With PET-OMat-S+D3(BJ) (machine-learned potential), we obtain for orthorhombic TiGeO4 in Cmmm, No. 65 (-0.8% biaxial strain in the (001) plane) a mean atomic volume of 10.0 A^3/atom.
Calculations on monoclinic Zn2Cr2Ta2O9 in C2, No. 5 with PBE+U yield a mean atomic volume of 11.8 A^3/atom.
With DFT (PBE), we obtain for Pb2AuTaO6 in Fm-3m a mean atomic volume of 14.3 A^3/atom.
Calculations on Mg6ZnO7 in R-3m with DFT (PBE) yield a mean atomic volume of 9.7 A^3/atom.
Calculations on 3C-Ag with WC yield a mean atomic volume of 16.8 A^3/atom. In the lab, it shows a volume of 17.05 Å³/atom (293 K, diffraction).
Calculations on infinite-layer CaCuO2 (-4.5% biaxial strain in the (100) plane) with PBEsol+D3(BJ) yield a mean atomic volume of 10.4 A^3/atom.
With DFT (PBEsol), we obtain for Na3Li2F5 in R-3m a mean atomic volume of 10.6 A^3/atom.
With PBE+U, we obtain for tetragonal GdRh4Al2Ge4 in I-42m, No. 121 a mean atomic volume of 17.9 A^3/atom.
With PET-OMAD-S (machine-learned potential), we obtain for trigonal BeCdNCl in P3m1, No. 156 (at 20 GPa) a mean atomic volume of 13.6 A^3/atom.
Calculations on rhombohedral ordered Cd0.5Zn0.5Se0.5Te0.5 in R3m, No. 160 with MACE-MPA-0 (machine-learned potential) yield a mean atomic volume of 23.8 A^3/atom.
With MS2, we obtain for tetragonal BaFe2As2 (+3% biaxial strain in the (001) plane) a mean atomic volume of 19.3 A^3/atom. Experiment gives unstrained BaFe2As2 (I4/mmm) a volume of 20.43 Å³/atom (293 K, diffraction).
With r2SCAN meta-GGA, we obtain for trigonal ordered Si2.5Ge0.5C2 in P3m1, No. 156 (at 8 GPa) a mean atomic volume of 11.5 A^3/atom.